Q: What does BEEF-vdW, on RPBE's structures give for the (0 0 1) facet of Ba₃Al₂Si₂ (Immm)?
A: The ΔE_ads of H* (DFT, BEEF-vdW) is 0.02 eV, the ΔE_ads of S* (DFT, BEEF-vdW) is -2.62 eV and the ΔE_H* − ΔE_S* from BEEF-vdW is 2.64 eV.

Q: What does r²SCAN give for SrCu₃Se₃ (R-3)?
A: The volumetric mass density is 5.64 g/cm³, the energy relative to competing phases is 54 meV per atom, the E_coh is 3.77 eV atom⁻¹ and the N(E_F) is 0.57 per eV per atom.

Task: estimate the r²SCAN+U result for Ba₂₄RuV₇O₄₀ (I-4m2).
Answer: net magnetization 0.15 μ_B/atom

Task: estimate the r²SCAN+rVV10 result for Pr₂N (R-3m).
Answer: shear modulus G 18 GPa and Young's modulus 50 GPa

Q: What does r²SCAN give for Sr₄Al₂O₆(O₂) (P2₁/c)?
A: The average volume per atom is 14.7 Å^3/atom.

Task: estimate the r²SCAN result for Hf₃FeCo₈ (R3m).
Answer: net magnetization 1.07 μ_B/atom

Q: What does r²SCAN+rVV10 give for the (2 -1 1) facet of Sb(N₃)₃ (P-1)?
A: The surface formation energy is 0.23 J/m2.

Task: estimate the the Wannier-Mott model (on r²SCAN's masses and permittivity) result for Tl₂MgSnSe₄ (I-42m).
Answer: Wannier–Mott exciton Rydberg energy Ry* 0.046 eV and effective Bohr radius of the Mott-Wannier exciton 19.7 Å

Task: estimate the r²SCAN+rVV10 result for Sn₄As₃ (R-3m).
Answer: average volume per atom 24.9 Å^3/atom
As measured, Sn4As3 (R-3m) has a volume of 24.76 Å³/atom (diffraction).

Task: estimate the r²SCAN result for the Cᵢ defect in Ti₂C (Fd-3m).
Answer: E_b of one added C atom 2.07 eV, lattice volume expansion due to a single carbon interstitial 1.2 Å3 and change in total magnetization of the cell upon insertion of one C atom 0.00 μ_B

Task: estimate the r²SCAN result for KCePd₆Se₈ (Pm-3).
Answer: volumetric mass density 6.89 g/cm³, energy relative to competing phases 33 meV per atom, E_coh 3.88 eV atom⁻¹ and N(E_F) 0.39 per eV per atom

Task: estimate the HSE06 result for Sr₃Ir₂O₉ (R-3c).
Answer: calculated E_gap 2.24 eV

Task: estimate the r²SCAN result for BaIrGa₃ (Cmcm).
Answer: volumetric mass density 8.11 g/cm³, energy relative to competing phases 63 meV per atom, E_coh 4.06 eV atom⁻¹ and N(E_F) 0.40 per eV per atom

Task: estimate the r²SCAN result for Sr₂Au₃Cd₅ (Cmc2₁).
Answer: average volume per atom 24.2 Å^3/atom

Task: estimate the HSE06 result for Cu3PSe4 (Pmn21).
Answer: average volume per atom 20.8 Å^3/atom
Experiment gives it a volume of 20.39 Å³/atom (diffraction).

Task: estimate the r²SCAN result for the (221) surface of Ca4RuN4 (P-1).
Answer: work function φ 2.68 eV